| compound | space group | system | theory | result | experiment |
|---|---|---|---|---|---|
| Hg2SeTe | P3m1 | +3% uniaxial strain along [11-20] | PBEsol | average Poisson strain -1.127 % | - |
| monoclinic ordered In$_{0.75}$Ga$_{0.25}$P | Cm | - | HSE06@PBE | calculated smallest direct gap 1.154 eV | In0.75Ga0.25P (P63mc): band gap = 1.6 eV (nanostructure, 10 K, photoluminescence assigned to band-to-band emission) |